CoNi2Cu intermetallic (P4/mmm) (with the lattice vectors of CoPt2Cu) was studied in optPBE-vdW, where its magnetic moment equals 0.8 μB/atom.
Mo2GaC MAX phase (P63/mmc) (-2% uniaxial strain along [1-100]) was studied in PET-OMat-S (machine-learned potential), where its energy relative to the unstrained cell equals 3.632 meV/atom and its uniaxial stress, positive in tension equals -4.410 GPa.
Within GGA-PBEsol, MgPtIn intermetallic (I4mm) is found to have an elastic constant C13 of 84.44 GPa, an elastic constant C33 of 158.8 GPa, an elastic constant C44 of 68.61 GPa, a Drude plasma energy (mean over directions) of 6.023 eV, a Drude plasma energy (in the basal plane) of 6.263 eV and a Drude plasma energy (along c) of 5.512 eV.
AgAuSn intermetallic (R-3m) was studied in r²SCAN, where its resistivity times mean free path, ρλ (along c) equals 23.00 10⁻¹⁶ Ω m².
CaPtAl3 intermetallic (I4mm) was studied in GGA-PBEsol, where its lowest optical phonon at the zone centre (negative if imaginary) equals 110.3 cm⁻¹, its resistivity from phonons at 300 K (in the basal plane) equals 12.61 μΩ cm, its resistivity from phonons at 300 K (along c) equals 12.37 μΩ cm, its electron-phonon coupling constant λ equals 0.376 and its electrons' mean free path at 300 K equals 9.846 nm.
Al4BNSb4 (R3m) was studied in PET-OMat-S (machine-learned potential), where its volume equals 23 Å³/atom.
Within GGA-PBEsol, magnesium cadmium tin sulfide (MgCdSnS3) (P3m1) is found to have an electron effective mass of 0.27 m_e.
Na2AgTlCl6 (R3) was studied in PET-OMat-S (machine-learned potential), where its elastic constant C44 equals 6.93 GPa, its Poisson's ratio (Hill average) equals 0.371, its longitudinal speed of sound in a polycrystal equals 3.150 km/s, its transverse speed of sound in a polycrystal equals 1.428 km/s and its elastic Debye temperature equals 161.2 K.
Within HSE12s, AgTl2AsTe2 (I-4m2) is found to have a density of states within about 0.2 eV of the Fermi level of 0.033 states/eV per atom.
Within PET-MAD-S 1.6 (machine-learned potential), Ge5SnN8 (R-3m) is found to have an elastic constant C44 of 140.3 GPa, a Poisson's ratio (Hill average) of 0.214, a Vickers hardness (empirical estimate) of 23.34 GPa, a longitudinal speed of sound in a polycrystal of 7.939 km/s, a transverse speed of sound in a polycrystal of 4.791 km/s and an elastic Debye temperature of 721.0 K.
Within GGA-PBEsol, InC3O6H3 (R3m) (remark: without LO-TO splitting) is found to have a highest zone-center phonon of 2976 cm-1.
zirconium gallium germanide (ZrGa2Ge) (I4/mmm) was studied in GGA-PBEsol (remark: without LO-TO splitting), where its highest zone-center phonon equals 249 cm-1.
Sr4Li3AgAs4 (Imm2) was studied in GGA-PBEsol (remark: doubtful), where its electron effective mass equals 0.36 m_e.
Within DFT-LDA, CuAg intermetallic (Pmmn) is found to have a formation energy of 0.1 eV/atom.
Within r²SCAN, Ti4RhCu (P4/mmm) is found to have a density of 6.480 g/cm³, a mean distance to the nearest neighbour of 2.680 Å, a lattice constant a of 3.012 Å, a lattice constant c of 10.11 Å and a mean distance from the Rh site to its 8 nearest neighbours of 2.667 Å.
ZrSc2Pt3Pd3In3 (Imm2) was studied in LAK, where its density of states within about 0.4 eV of the Fermi level equals 0.479 states/eV per atom.
ScZrTi2Sb2 (I4mm) was studied in TM, where its density of states within about 0.2 eV of the Fermi level equals 0.797 states/eV per atom.
Within r²SCAN, gallium tin telluride (Ga2SnTe) (I-42d) (remark: doubtful: the gap is so narrow that the bands may be inverted) is found to have a hole mass (harmonic mean over directions) of 0.057 m_e.
Within HSE, YTiIr2Al (I-4m2) is found to have a calculated band gap of 0.0 eV.
L-Mg2NF (under an applied pressure of 5 GPa) was studied in OFR2, where its volume equals 10 Å³/atom. As measured, Mg2NF (I41/amd) at ambient pressure has a volume of 11.00 Å³/atom (diffraction).
InGaSSe (P3m1) (+1.5% (0001) biaxial strain) was studied in HSE06+D3(BJ), where its calculated band gap equals 1.1 eV.
Within PET-OMAD-S (machine-learned potential), RbSrCO3F (P-6m2) (-1% (10-10) biaxial strain) is found to have an energy relative to the unstrained cell of 1.088 meV/atom and a mean in-plane stress, positive in tension of -1.067 GPa.
wurtzite InSb (P6_3mc) was studied in PET-OMAD-S (machine-learned potential), where its mean lattice thermal conductivity at 300 K equals 9.424 W/(m K), its lattice thermal conductivity across the c axis at 300 K equals 8.902 W/(m K), its lattice thermal conductivity along the c axis at 300 K equals 10.47 W/(m K) and its mean lattice thermal conductivity at 300 K with a single isotope of each element equals 9.467 W/(m K). When InSb (F-43m) is measured, the thermal conductivity is 0.16 W/(cm K) (300 K, lattice part, n-type), the thermal conductivity is 0.17 W/(cm K) (273 K) and the thermal conductivity is 0.166 W/(cm K) (300 K, lattice part).
Within GGA-PBEsol, hafnium niobium nitride (HfNbN2) (P6_3/mmc) (remark: doubtful) is found to have a density of states within about 0.2 eV of the Fermi level of 0.483 states/eV per atom.